Calculated properties

At the PET-OMAD-S (machine-learned potential) level, WReS2Te2 (space group P-6m2) (remark: doubtful: it includes the strain energy of another functional's geometry) shows an energy of formation of -0.29 eV/atom.
At the MACE-MPA-0 (machine-learned potential) level, IrNiSi2 (space group Pmn21) shows a lowest optical phonon at the zone centre (negative if imaginary) of 90.10 cm⁻¹.
According to PBE+D3(BJ), HfSSe (space group P3m1) (-0.75% uniaxial strain along [1-100]) has a mean transverse strain of 0.131 %.
In the lab, unstrained ScBiO3 (C2) shows a volume of 13.73 Å³/atom (diffraction). According to PET-MAD-S 1.6 (machine-learned potential), ScBiO3 (space group Cc) (-1.2% biaxial strain in the (100) plane) (remark: doubtful) has a volume of 13.5 Å³/atom.
At the PBEsol level, cubic RbCdF3 (space group Pm-3m) (+0.75% shear strain between [001] and [110]) (remark: doubtful) shows a hole mass (harmonic mean over directions) of 1.017 m_e.
At the PBEsol level, Al3As2Sb (space group P3m1) (-4.5% biaxial strain in the (11-20) plane, other dimensions held) shows an energy relative to the unstrained cell of 54.19 meV/atom and a mean in-plane stress, positive in tension of -8.327 GPa.
At the PBE level, a sheet of InSe (+3% biaxial strain in its plane) (remark: doubtful) shows a hole mass (harmonic mean over directions) of 2.610 m_e.
According to vdW-DF-cx, ZrPtSi (space group Pnma) has a calculated band gap of 0.00 eV.
According to r2SCAN, Ba2SrSn3O9 (space group P4/mmm) has an energy of formation of -2.49 eV/atom.
According to LDA, MoIrSe2Te2 (space group P2/m) has a net moment of 0.08 μB/atom.
As measured, SnSe2 (trigonal, P-3m1) has a density of 6.01 g/cm³. According to PBEsol, SnSe2 (space group P42/mnm) has a density of 5.585 g/cm³, a mean distance to the nearest neighbour of 2.673 Å, a lattice constant a of 6.403 Å, a lattice constant c of 4.013 Å and a mean distance from the Se site to its 3 nearest neighbours of 2.702 Å.
Experimentally, W0.50Ta0.50Se2 (alloy, CdCl2 type, R-3m) has a density of 8.999 g/cm³ (powder, X-ray density). At the PBE+D3(BJ) level, TaWSe4 (space group P-6m2) shows a lattice constant a of 3.351 Å, a lattice constant c of 12.68 Å, a density of 9.170 g/cm³ and a mean distance to the nearest neighbour of 2.563 Å.
According to PBEsol, Ba3TaTi2O9 (space group P4/mmm) (at 6 GPa) has a volume of 12.5 Å³/atom.
At the PBEsol level, a 2D sheet of ordered In0.75Ga0.25Se (+2% biaxial strain in its plane) (remark: doubtful) shows an ionization energy of 5.83 eV.
Experimentally, TiFe2 (P63/mmc) has an ordered moment of 1.4 μB (for Fe, the largest, on the 6h site, at 4 K). At the PBEsol level, hexagonal Laves phase TiFe2 (+3% uniaxial strain along [11-20], other dimensions held) shows a density of states within about 0.4 eV of the Fermi level of 1.323 states/eV per atom, a spin polarisation near the Fermi level of -10.97 %, a largest spin moment on one atom of 1.107 μB and a uniaxial stress, positive in tension of 8.785 GPa.
According to PET-OMAD-S (machine-learned potential), Sn3Si2C3 (space group Amm2) has an energy of formation of 0.81 eV/atom.